First-principles data

Crystal & Space group & System & Functional & Remark & Result & experiment \\
\hline
GeS2 & Fdd2 & Rh substituting for Ge (site 2 of 2), 1 in 12 & r2SCANh & - & calculated electronic gap between occupied and empty levels 1.141 eV; total magnetization of the cell 1 μ_B; largest local magnetic moment (spin contribution) 0.392 μ_B & - \\
chalcopyrite cadmium tin phosphide & #122 & Na substitutional on Cd (NaCd), 1 in every 10 substituted & HSE06 hybrid DFT & - & calculated largest energy gap near the Fermi level 1.183 eV; calculated electronic gap between occupied and empty levels 0.000 eV & undoped CdSnP2 (I-42d): band gap 1.17 eV \\
ZnGePAs & I212121 & Sn substituting for Ge, 1 in 8 & r2SCAN meta-GGA & - & substitution energy 0.09 eV & - \\
Hf5RuRh4 & - & (110)-oriented slab, about 9 Å thick, with nickel in place of the outermost rhodium & SOGGA & - & vacuum work function 3.84 eV & - \\
trigonal Ge5C & #164 & neutral vacancy on the C sublattice (VC), 36-atom host supercell, Ge-rich regime & DFT-LDA & doubtful: it includes the strain energy of another functional's geometry & E_f 0.59 eV & - \\
tetragonal La2NbO5 & #87 & Ta substitutional on Nb (TaNb), 1 in every 4 substituted & HSE06 hybrid DFT & - & substitution energy -0.46 eV & - \\
rhombohedral Pt2Cu2Al & #166 & neutral Cu on the Al site (CuAl), 35-atom simulation cell, with respect to the elemental phases & r2SCAN meta-GGA & - & E_f -0.03 eV & - \\
Rh4PtGa5 & P4/mmm & (110) surface, 8.3 Å film & HSEsol & - & calculated VBM–CBM gap 0.00 eV & - \\
MgLaPd2Al & P4/nmm & (100) surface, 6.4 Å film & WC & doubtful: it includes the strain energy of another functional's geometry & specific surface energy 1.26 J m-2 & - \\
tetragonal Ca3Cu2O4Br2 & #139 & 2D sheet, 2-layer slab & HSE12s & - & DOS within ~0.2 eV of EF 0.110 states/eV per atom & - \\
rhombohedral Sr3Ni3Ga4 & #160 & - & r2SCAN meta-GGA & - & DOS within ~0.2 eV of EF 0.316 states/eV per atom & - \\
cubic NaSrAs & #216 & (110) surface, 15.1 Å thick & SOGGA & - & calculated VBM–CBM gap 0.88 eV & - \\